Computed values

* InAs: vdW-DF3-opt2 aggregate shear modulus 25.1 GPa, polycrystalline elastic modulus E 64.8 GPa, ν_iso 0.290, elastic tensor component C11 73.2 GPa, elastic tensor component C12 40.7 GPa, elastic tensor component C13 40.7 GPa; vs experimental value: shear modulus = 30.5 GPa (isotropic average), Young's modulus = 74 GPa, Poisson's ratio = 0.3, C11 = 83.3 GPa (cubic ZnS structure), C12 = 45.26 GPa (zincblende, 298 K, n-type, ultrasound)
* GdMnO3 (space group Pnma): optB88-vdW a 5.680 angstrom, lattice constant b 7.612 angstrom, unit cell dimension c 5.333 angstrom; vs experimental value: a = 5.866, b = 7.431, c = 5.318 Å (diffraction, on the paper's own axes)
* Sc5Ga3 (space group P6_3/mcm): r2SCAN meta-GGA volume 21 Å^3/atom
* eulytite (Bi4Si3O12): r2SCAN+D3 volume 14 Å^3/atom; vs experimental value: volume = 14.38 Å³/atom (diffraction)